Calculated properties

trigonal AlMoN<sub>2</sub> (space group P-3m1, #164), in the unit cell of CrMoN<sub>2</sub>
functional: revPBE
lowest zone-centre optic mode frequency (negative when imaginary): 223.7 cm^-1

orthorhombic CaZn<sub>2</sub>PSb (space group Pmmm, #47)
functional: PET-MAD-S 1.6 (machine-learned potential)
lowest zone-centre optic mode frequency (negative when imaginary): -33.60 cm^-1

rhombohedral BaTiO3 (space group R3m)
functional: DFT-PBEsol
lowest zone-centre optic mode frequency (negative when imaginary): 171.2 cm^-1
mean clamped-ion dielectric constant: 5.981
static refractive index n(0) averaged over directions: 2.446
linear birefringence (e-ray index minus o-ray index): -0.099
lab value: BaTiO3 (P4mm): refractive index 2.365 (at 546 nm), size of the birefringence 0.064 (single crystal, at 600 nm); BaTiO3 (tetragonal perovskite, P4mm): electronic permittivity 5.3 (single crystal, ellipsometry)

SnCdO<sub>2</sub>, 2D sheet
functional: DFT-r2SCAN
lowest zone-centre optic mode frequency (negative when imaginary): 110.0 cm^-1